First-principles data

CdHg4Se5 (I-4m2, #119)
functional: SevenNet-0+D3(BJ) (machine-learned potential)
average volume per atom: 29.4 Å³/atom

LiTi2O4 spinel, +0.75% biaxial strain parallel to (001)
functional: RPBE
average volume per atom: 11.2 Å³/atom
observed: unstrained LiTi2O4 (Fd-3m): volume 10.55 Å³/atom (diffraction)

Ni8CAs (P4/mmm, #123)
functional: MACE-MPA-0 (machine-learned potential)
lowest zone-centre optic mode frequency (negative when imaginary): -230.7 cm^-1

Gd9Co7In14 (Fm-3m, #225)
functional: PBE+U
computed band gap on the k-point mesh, which may exceed the true gap (0 if below 0.1 eV): 0.00 eV

InGaSSe (P-6m2), at 4 GPa
functional: MACE-MPA-0+D3(BJ) (machine-learned potential)
average volume per atom: 23.3 Å³/atom

BiSbSe3 (Immm, #71)
functional: r2SCAN
enthalpy of formation: -0.06 eV per atom

Pb3Si (R3m, #160)
functional: optB86b-vdW
density of states within about 0.2 eV of the Fermi energy: 0.278 states/eV per atom
⟨vF⟩: 5.950 10⁵ m/s

TiTaMo4 (Amm2, #38), uniaxial strain ∥ [001]: +2.4%
functional: rVV10
density of states within about 0.2 eV of the Fermi energy: 0.664 states/eV per atom

Si2COS (Cc, #9), under uniaxial strain of -2.4% in the [010] direction, other dimensions fixed
functional: PBEsol
orientationally averaged effective hole mass (harmonic average): 1.276 m_e
strain-induced change in total energy: 2.643 meV per atom
uniaxial stress (tension positive): -2.090 GPa

HfVSi2 (Pmmm, #47)
functional: PBE
density ρ: 7.738 g/cc
average distance from each atom to its closest neighbor: 2.635 Å
lattice parameter a: 3.602 Å
cell length b: 3.846 Å
c lattice constant: 4.424 Å
⟨dNN⟩ (Hf site, 12-fold coordination): 2.806 Å

σ-Ni2P2O7 (P21/c), -1% biaxial strain in the (001) plane
functional: PET-OMat-S (machine-learned potential)
remark: not the ground state
strain-induced change in total energy: 1.271 meV per atom
mean biaxial stress (tension positive): -1.937 GPa

Cs2CuInBr6 (I4/mmm)
functional: PBE+D3
orientationally averaged effective hole mass (harmonic average): 1.009 m_e

PbRuAs2 (R3m, #160), at 4 gigapascals
functional: PW91
computed Eg: 0.00 eV

TaTi2VO8 (Pmmm, #47)
functional: PET-OMat-S (machine-learned potential)
remark: without LO-TO splitting
maximum zone-center phonon frequency (no LO-TO splitting): 771 cm^-1

rock-salt hafnium(IV) carbide (Fm-3m, #225)
functional: LDA
average volume per atom: 12.0 Å³/atom

high quartz (silicon(IV) oxide)
functional: PBEsol+D3
total energy with respect to the P41212 structure: 18.36 meV per atom